Simulation summary

DFT-r2SCAN gives K2Zn(CO3)2 (R-3m) a volume per atom of 12.0 A^3/atom.
isotropic Eliashberg theory in r²SCAN gives BaPtIn3 (I4mm) an isotropic Eliashberg T_c (r2SCAN) of 0.4 K.
r²SCAN+rVV10 gives Ca2SbBr (R-3m) an enthalpy of formation of -1.60 eV atom⁻¹.
DFT-PBEsol gives cubic magnesium hexafluorozirconate a net spin moment of 0.00 μB per atom.
DFT-r2SCAN predicts that titanium tin carbide MAX phase (P63/mmc) has a net spin moment of 0.00 μB per atom.
linear response in r²SCAN gives BaPtAl3 (I4mm) an electron-phonon mass enhancement parameter λ at the r2SCAN level of 0.49.
QSGW with the vertex gives KTlO2 (R-3m) a bandgap E_g (QSGW + vertex) of 2.78 eV and a vertex-corrected QSGW direct band gap of 2.89 eV.
DFT-HSE06 predicts that Cs2KLuI6 (Fm-3m) has a calculated smallest valence-to-conduction band separation at the same k-point of 4.55 eV.
r²SCAN+rVV10 predicts that half-Heusler LiMgSb (F-43m) has a density of 3.52 g cm⁻³, a formation energy ΔE_cp relative to the most competing phases of -87 meV per atom and an E_coh per atom of 2.76 eV atom⁻¹.
HSE06, on the structure from r²SCAN gives K3CoF6 (Fm-3m) an ε_∞ (HSE06) of 2.09.
DFT-r2SCAN gives FeBi2 (Pnnm) a volume per atom of 25.2 A^3/atom.
DFT-r2SCAN predicts that YPd2Al (Fm-3m) has a dω/dP of the highest-frequency Γ-point mode of 3.51 cm⁻¹ per GPa, a mode Grüneisen parameter γ_i for the highest zone-centre optical mode of 1.89, a pressure-induced shift rate of the highest-frequency Raman peak of 2.87 cm⁻¹ per GPa, a γ_min for Γ-point modes with ω > 50 cm⁻¹ of 1.89, a bulk modulus from hydrostatic compression of 120 GPa and an ω_max(Γ) without LO-TO splitting of 224 cm-1.
DFT-HSE06 gives double perovskite Ba2ScSbO6 a calculated smallest valence-to-conduction band separation at the same k-point of 5.40 eV. As measured, Ba2ScSbO6 (Fm-3m) has a band gap of 4.2 eV (powder, diffuse reflectance).
r²SCAN, from the Fermi surface predicts that Ta4NiSi (P4/mcc) has a ⟨ħω_p⟩ of 2.51 eV.
DFT-r2SCAN predicts that Mg2Zn3SeS4 (I-4m2) has a volume per atom of 21.4 A^3/atom.
PBEsol with the coupling to phonons gives L10 titanium aluminide an electronic specific heat coefficient γ of 5.87 mJ/(mol K²).